DFT results

crystal  space group  system  method  average volume per atom [Å3/atom]  expt.
geikielite (MgTiO3)  R-3  -1% uniaxial strain parallel to [11-20]  rigid-ion Morse (force field)  11  unstrained MgTiO3 (R-3): volume = 10.26 Å³/atom (diffraction)
Sm3MnGaS7  P6_3  -  PBE  22  -
Sb2Te3  R-3m  at 6 GPa  PBE+D3(BJ)  28  Sb2Te3 (R-3m) at ambient pressure: volume = 31.97 Å³/atom (302 K, diffraction)
HfSSe  C2/m  -  PET-OMAD-S+D3(BJ) (machine-learned potential)  22  -
KCuTiN2  P-4m2  -  LDA  15  -
TiSiO4  I41md  -1.5% biaxial strain in the (100) plane  rigid-ion Morse (force field)  9  -
fcc Ti  -  -  r2SCAN  17  Ti (P63/mmc): volume = 17.66 Å³/atom (diffraction)
ordered Hf0.75Zr0.25O2  P2/m  under 3 GPa  LAK  13  -